Formula	Symmetry	Case	Method	Remark	Result	experimental value
M'-DyTaO₄	-	-	r2SCAN0	-	ε_s 14.6	static permittivity = 19.9 (M'-type fergusonite, P2/a, ceramic, 300 K, infrared reflectivity fit)
CaRh₂O₄	Pnma	-	r2SCAN0	-	average volume per atom 10.6 A^3/atom	volume = 10.48 Å³/atom (diffraction)
Zr₂Ta₂C₃	R3̄m	spin-orbit: if heavy	Ziman's formula (on r2SCAN's electron-phonon coupling, with PBEsol's spin-orbit correction)	-	relative increase in electron-phonon resistivity with temperature at room temperature in r²SCAN (spin-orbit correction included, if any) 0.480 % per K	-
LuCuS₂ (101̄1) surface	P3m1	-	DFT-r2SCAN	may be polar	surface energy per unit area 0.61 J m⁻²	-
Mg₅NiPt₆	Immm	-	DFT-r2SCAN	-	E_form -0.77 eV per atom	-
Y₂Fe₅Ni₃B₂	P6mm	-	DFT-r2SCAN	-	maximum local magnetic moment 2.93 μ_B; J_s 0.00 T; magnitude of the spin polarisation of the Fermi-level density of states 0.00 %; lowest energy among non-FM spin configurations, referenced to FM -12 meV per magnetic atom	-
Ag₂HfIn (331) surface	Fm3̄m	-	DFT-r2SCAN	-	surface energy per unit area 1.26 J m⁻²	-
Sc₅S₆	C2/m	wavelength: 633, thickness: 10	DFT-PBEsol	-	redness (a*) -10; b* color value (+ yellow, − blue) -15; C*_ab 18; solar absorptance of a flat surface 53 %; luminous transmittance in daylight (10 nm film) 79 %; hyperbolic bandwidth 0.00 eV	-
Sc₂MgO (0001) surface	P6₃/mmc	-	DFT-r2SCAN	-	surface energy per unit area 1.18 J m⁻²	-
BaSn₃S₄	P2₁/c	-	r2SCAN+rVV10	-	calculated VBM–CBM gap 1.10 eV	-
K₂PdC₂	P3̄m1	-	DFT-r2SCAN	-	total magnetic moment per atom 0.00 μB/atom	-
AlSb	F-43m	-	G0W0 with spin-orbit coupling	-	calculated VBM–CBM gap 1.79 eV	band gap = 1.6 eV (zincblende, 0 K)
NpBi₃	I4/mmm	-	DFT-r2SCAN	with spin-orbit coupling	energy relative to competing phases 68 meV/atom	-
AgZn₂InTe₄	I4̄2m	-	DFT-r2SCAN	-	average volume per atom 31.2 A^3/atom	-
CsKSe₃	Cmc2₁	-	r2SCAN+rVV10	-	total magnetic moment per atom 0.00 μB/atom	-
parkerite-type Pd₃Bi₂Se₂	-	NM calculation	r2SCAN+rVV10	-	E_form -0.38 eV per atom	-
LiMg₂Ag₂	Cmcm	-	DFT-r2SCAN	-	E_form -0.18 eV per atom	-
YCo₅	P6/mmm	-	DFT-r2SCAN	-	E_form -0.07 eV per atom	-
Sc₃Ni₄Si₄ (015) surface	Immm	NM calculation	r2SCAN+rVV10	-	WF 4.18 eV	-
Hg₃BeSe₄	P4̄3m	-	r2SCAN+rVV10	-	mass density 7.55 g/cm3; cohesion energy 2.47 eV per atom	-
Cd₄ZnTe₅	R3m	-	r2SCAN's bands fitted to HSE06's (with spin-orbit coupling)	-	E_g used (HSE06+SOC) 1.28 eV	-
ScZr4Te8	R-3m	-	DFT-r2SCAN	-	root mean square Fermi velocity 4.93 10⁵ m/s	-
Cd₂MnTe₃	P3m1	-	r2SCAN+rVV10	-	piezoelectric charge coefficient d_33 along the direction of its maximum 3.1 pC/N; maximum longitudinal piezoelectric constant e_33 0.11 C m⁻²; max. clamped-film piezoelectric constant e31,f 0.11 C m⁻²; d_h 0.1 pC/N; lowest eigenvalue of the piezoelectric strain tensor d_3jk (field along polar axis 3) -1.8 pC/N; highest piezoelectric charge constant in shear 5.2 pC/N	-
Ho₂TeSe₂	Immm	-	Boltzmann equation in the hybrid HSE06	-	κ_C/(κ_P + κ_C) at room temperature (phonon BTE, HSE06) 2.15 %; HSE06 Boltzmann-transport lattice thermal conductivity anisotropy (highest/lowest direction) at room temperature 1.79; κ_L along the lowest-κ direction at room temperature (HSE06, BTE) 2.14 W/m·K; HSE06 mean relative line width of the phonon modes at room temperature from the Peierls-Boltzmann equation 3.25 %; HSE06 lattice thermal conductivity κ_lat at room temperature, averaged over x, y and z 3.21 W/m·K	-